First-principles data

r2SCAN+rVV10 predicts that rock-salt SrSe in Fm-3m has a mean atomic volume of 30.4 Å³ per atom. When SrSe (Fm-3m) is measured, the volume is 30.23 Å³/atom (diffraction). r2SCAN gives YNi<sub>4</sub>Si in No. 65 a crystal density of 7.32 g/cm^3, an E<sub>hull</sub> (compound itself excluded from the hull) of -62 meV/atom, a cohesive energy of 5.15 eV/atom and a DOS at E<sub>F</sub> of 0.59 per eV per atom. r2SCAN predicts that K<sub>4</sub>As<sub>4</sub>O<sub>9</sub> in No. 6 has a magnetic moment of 0.00 Bohr magnetons per atom. derived from G0W0 with the Bethe-Salpeter equation (from r2SCAN) predicts that CdSnSeCl<sub>2</sub> in No. 63 has a calculated abs(E<sub>g</sub>,opt − 3.1 eV) of 0.28 eV. r2SCAN predicts that InTa<sub>9</sub>O<sub>24</sub> in No. 15 has a crystal density of 8.29 g/cm^3, an E<sub>hull</sub> (compound itself excluded from the hull) of 34 meV/atom and a cohesive energy of 7.16 eV/atom. r2SCAN+rVV10 gives PtSnTe in Pca21 a crystal density of 10.59 g/cm^3, an E<sub>hull</sub> (compound itself excluded from the hull) of -100 meV/atom and a cohesive energy of 4.61 eV/atom. r2SCAN+rVV10 predicts that BaCaCl4 in P21/m has a mean atomic volume of 26.3 Å³ per atom. HSE06 predicts that Cs<sub>2</sub>AuInI<sub>6</sub> in No. 139 has a calculated VBM–CBM gap of 0.65 eV.